Computed values

crystal	space group	theory	result	experiment
potassium yttrium oxide (KYO₂)	No. 166	DFT (r2SCAN)	frequency of the highest optical mode at q = 0 neglecting LO–TO splitting 480 1/cm; dominant Raman peak position (120–400 cm⁻¹ window) 354 1/cm; dS/dΩ of the strongest Raman line within 120–400 cm⁻¹ 62.9 10⁻⁹ per cm and steradian; Raman area ratio A_peak/A_total (strongest peak within 120–400 cm⁻¹ over full spectrum) 87 %; Raman efficiency summed over all non-longitudinal modes between 120 and 400 cm⁻¹ 62.9 10⁻⁹ per cm and steradian	-
Hf₃SiO₈	No. 121	DFT (r2SCAN)	frequency of the highest optical mode at q = 0 neglecting LO–TO splitting 856 1/cm; dominant Raman peak position (120–400 cm⁻¹ window) 364 1/cm; dS/dΩ of the strongest Raman line within 120–400 cm⁻¹ 58.1 10⁻⁹ per cm and steradian; Raman area ratio A_peak/A_total (strongest peak within 120–400 cm⁻¹ over full spectrum) 22 %; Raman efficiency summed over all non-longitudinal modes between 120 and 400 cm⁻¹ 84.1 10⁻⁹ per cm and steradian	-
Ca2ZnGa7	P-4m2	DFT (r2SCAN)	frequency of the highest optical mode at q = 0 neglecting LO–TO splitting 250 1/cm; lowest optical phonon frequency -25 1/cm	-
ScHf3Si4	Pm	DFT (r2SCAN)	frequency of the highest optical mode at q = 0 neglecting LO–TO splitting 406 1/cm; lowest optical phonon frequency 112 1/cm; frequency ω for in-phase motion of scandium and its periodic copies 241.5 1/cm	-
Zn₂GeSe₄	No. 82	r2SCAN+rVV10	frequency of the highest optical mode at q = 0 neglecting LO–TO splitting 289 1/cm; dominant Raman peak position (120–400 cm⁻¹ window) 208 1/cm; dS/dΩ of the strongest Raman line within 120–400 cm⁻¹ 4655.7 10⁻⁹ per cm and steradian; Raman area ratio A_peak/A_total (strongest peak within 120–400 cm⁻¹ over full spectrum) 39 %; Raman efficiency summed over all non-longitudinal modes between 120 and 400 cm⁻¹ 9075.2 10⁻⁹ per cm and steradian	-
211 MAX phase AlHf₂C	-	DFT (r2SCAN)	frequency of the highest optical mode at q = 0 neglecting LO–TO splitting 601 1/cm	-
Ag₂SiP₂	No. 122	DFT (r2SCAN)	frequency of the highest optical mode at q = 0 neglecting LO–TO splitting 474 1/cm; B (hydrostatic compression) 78 GPa	-
tetragonal spinel cupric chromite	-	r2SCAN+U	frequency of the highest optical mode at q = 0 neglecting LO–TO splitting 646 1/cm; fraction of the total IR intensity in the strongest line 33 %; integrated intensity of the strongest infrared band 1499 km/mol per formula unit; ΣI_IR/V (all modes) 64.19 km/mol per Å³; wavenumber of the most intense infrared absorption band 486 1/cm	-
Ag2ZnSnS4	I-42m	r2SCAN+rVV10	frequency of the highest optical mode at q = 0 neglecting LO–TO splitting 343 1/cm; wavenumber of the most intense infrared absorption band 326 1/cm; fraction of the total IR intensity in the strongest line 32 %; integrated intensity of the strongest infrared band 595 km/mol per formula unit; ΣI_IR/V (all modes) 10.43 km/mol per Å³	-
Sc₃Au₄Ga₇ intermetallic	No. 12	DFT (r2SCAN)	frequency of the highest optical mode at q = 0 neglecting LO–TO splitting 234 1/cm; lowest optical phonon frequency 40 1/cm; frequency ω for in-phase motion of scandium and its periodic copies 153.4 1/cm	-
double perovskite strontium copper tellurate	-	r2SCAN+U	frequency of the highest optical mode at q = 0 neglecting LO–TO splitting 730 1/cm; fraction of the total IR intensity in the strongest line 30 %; integrated intensity of the strongest infrared band 2011 km/mol per formula unit; ΣI_IR/V (all modes) 53.34 km/mol per Å³	highest zone-centre phonon = 750.6 cm⁻¹ (polycrystal, 295 K, Raman)
CuAg₂P₄O₁₂	No. 15	r2SCAN+U	frequency of the highest optical mode at q = 0 neglecting LO–TO splitting 1283 1/cm; fraction of the total IR intensity in the strongest line 20 %; integrated intensity of the strongest infrared band 2731 km/mol per formula unit; ΣI_IR/V (all modes) 55.57 km/mol per Å³; wavenumber of the most intense infrared absorption band 893 1/cm	-
yttrium oxyselenide (Y₂O₂Se)	No. 164	r2SCAN+rVV10	frequency of the highest optical mode at q = 0 neglecting LO–TO splitting 468 1/cm; dS/dΩ of the strongest Raman line within 120–400 cm⁻¹ 112.5 10⁻⁹ per cm and steradian; Raman area ratio A_peak/A_total (strongest peak within 120–400 cm⁻¹ over full spectrum) 30 %; Raman efficiency summed over all non-longitudinal modes between 120 and 400 cm⁻¹ 191.7 10⁻⁹ per cm and steradian	-
Pb(OH)Cl	C2/m	r2SCAN+rVV10	frequency of the highest optical mode at q = 0 neglecting LO–TO splitting 3721 1/cm; dominant Raman peak position (120–400 cm⁻¹ window) 138 1/cm; dS/dΩ of the strongest Raman line within 120–400 cm⁻¹ 296.4 10⁻⁹ per cm and steradian; Raman area ratio A_peak/A_total (strongest peak within 120–400 cm⁻¹ over full spectrum) 21 %; Raman efficiency summed over all non-longitudinal modes between 120 and 400 cm⁻¹ 455.6 10⁻⁹ per cm and steradian	Pb(OH)Cl (Pnma): highest zone-centre phonon = 3506 cm⁻¹ (Raman microscopy)
Sr₂Cd₆In intermetallic	No. 164	DFT (r2SCAN)	frequency of the highest optical mode at q = 0 neglecting LO–TO splitting 136 1/cm; lowest optical phonon frequency 52 1/cm; frequency ω for in-phase motion of strontium and its periodic copies 92.6 1/cm	-
Y3Rh	Pnma	DFT (r2SCAN)	frequency of the highest optical mode at q = 0 neglecting LO–TO splitting 178 1/cm; lowest optical phonon frequency 31 1/cm; frequency ω for in-phase motion of yttrium and its periodic copies 120.6 1/cm	-